Computed values

According to r²SCAN, La2NbAsO8 (I-4m2) (+2% biaxial strain in the (100) plane, other dimensions held) has an energy relative to the unstrained cell of 11.52 meV/atom and a mean in-plane stress, positive in tension of 5.541 GPa.
According to HSE, zinc dioxide (No. 205) has a volume of 10 Å³ per atom.
According to r²SCAN, Cd2MnS3 (No. 186) (remark: not the ground state) has a lattice constant a of 4.106 Å, a lattice constant c of 19.97 Å, a density of 4.281 g/cm³ and a mean distance to the nearest neighbour of 2.485 Å.
According to r²SCAN, CsSr2SbO (P4/mmm) (remark: doubtful: the gap is so narrow that the bands may be inverted) has an electron effective mass of 0.15 electron masses.
According to GGA-PBEsol, Lu3Y2GaN6 (No. 187) (remark: doubtful) has a mean electronic relative permittivity of 7.561 and a long-wavelength refractive index (mean over directions) of 2.750.
At the GGA-PBEsol level, BaLaPd2Sb2 (No. 164) shows an elastic constant C33 of 83.04 GPa, an elastic constant C44 of 28.80 GPa, a Poisson's ratio (Hill average) of 0.339, a longitudinal speed of sound in a polycrystal of 3.711 km/s, a transverse speed of sound in a polycrystal of 1.830 km/s and an elastic Debye temperature of 204.3 K.
At the HSE level, Nb5Cr (No. 65) (-2.4% biaxial strain in the (010) plane) shows a calculated band gap of 0.0 eV.
At the GGA-PBEsol level, Ba2Sb (I4/mmm) (-1.5% uniaxial strain along [110], other dimensions held) shows a lowest optical phonon at the zone centre (negative if imaginary) of 14.42 cm⁻¹.
According to vdW-DF3-opt1, YBiSe2F2 (No. 6) has an energy of mixing from BiSeF and YSeF in the P3m1 structure of -8.840 meV/atom.
According to GGA-PBEsol, AlSn3C3N (No. 6) has an electron effective mass of 0.15 electron masses.
According to HSE, CoIn (No. 221) (remark: doubtful; without LO-TO splitting) has a highest zone-center phonon of 157 cm⁻¹.
According to PBEsol on HSE06 bands+SOC, wurtzite GaP (P63mc) has an electron mobility at 300 K (mean over directions) of 187.1 cm²/(V s), an electron mobility at 300 K (in the basal plane) of 203.9 cm²/(V s), an electron mobility at 300 K (along c) of 153.5 cm²/(V s), an electron mobility at 300 K (along the stress) of 203.9 cm²/(V s), an electron mobility at 300 K (across the stress, on average) of 178.7 cm²/(V s) and a hole mobility at 300 K (mean over directions) of 238.9 cm²/(V s). As measured, GaP (F-43m) has an electron mobility of 200 cm²/(V s) and a hole mobility of 150 cm²/(V s) (300 K, handbook's upper value for pure samples). As measured, GaP (zincblende, F-43m) has an electron mobility of 160 cm²/(V s) (300 K, drift mobility) and an electron mobility of 160 cm²/(V s) (300 K, donor density about 1e17 cm-3).
At the PET-OMAD-S (machine-learned potential) level, InAlO3 (No. 160) (+0.5% uniaxial strain along [11-20]) shows an energy relative to the unstrained cell of 0.159 meV/atom and a uniaxial stress, positive in tension of 0.961 GPa.
At the PET-MAD-S 1.6 (machine-learned potential) level, Ba4N2FBr (No. 166) shows a bulk modulus of 44 GPa.
At the r²SCAN level, LaZrBiO6 (No. 149) shows a static dielectric constant of 20.
According to MACE-MPA-0 (machine-learned potential), LaCa (No. 166) has a volume of 39 Å³ per atom.